Simulation summary

CoPt (space group P4/nmm), on the lattice of RuPt
functional: GGA-PBEsol
average nearest-neighbor distance ⟨d$_{NN}$⟩: 2.626 Å
average distance from the Co site to its 12 nearest neighbors: 2.652 Å

AlBNAs (space group R3m)
functional: r2SCAN meta-GGA
calculated E$_{g}$: 0.59 eV

BaCu2HfTe4 (space group I222)
functional: r2SCAN meta-GGA
calculated density: 5.910 g/cm^3
average nearest-neighbor distance ⟨d$_{NN}$⟩: 2.645 Å
lattice parameter a: 6.908 Å
unit-cell edge length b: 8.518 Å
lattice constant c: 9.104 Å
average distance from the Te site to its 2 nearest neighbors: 2.613 Å

Rh6Cu3SnSi2 (space group Immm)
functional: PET-OMat-S (machine-learned potential)
volume per atom: 13.5 Å³/atom

MgCd$_{5}$S$_{2}$Te$_{4}$ (space group P3m1), at p = 1.5 GPa
functional: HISS
volume per atom: 30.1 Å³/atom

In$_{5}$GaSe$_{6}$ (space group Cm)
functional: r2SCAN+D3(BJ)
E$_{form}$: -0.64 eV atom⁻¹

BeAg₂TiSe₄ (space group I4̄, No. 82), at 1 gigapascals
functional: HSE06 hybrid DFT
volume per atom: 23.0 Å³/atom

AlNiP (space group P$\bar{6}$m2), cell parameters taken from MgNiP
functional: HSE06 hybrid DFT
total magnetic moment per atom: 0.00 μ_B/atom

Rh2PtNiAl4 (space group R-3m)
functional: HSEsol
remark: without LO-TO splitting
highest-frequency Γ mode without LO–TO splitting: 345 cm-1

RhAl3 (space group P63/mmc)
functional: GGA-PBEsol
volume per atom: 15.1 Å³/atom

silica (SiO$_{2}$) (space group Ibam), at p = 6 GPa
functional: DFT-LDA
remark: without LO-TO splitting
highest-frequency Γ mode without LO–TO splitting: 1038 cm-1
measured: SiO2 (P42/mnm) at ambient pressure: highest zone-centre phonon = 966.2 cm⁻¹ (Raman)

ZrTiZn (space group I4mm)
functional: HSE06 hybrid DFT
E$_{form}$: -0.15 eV atom⁻¹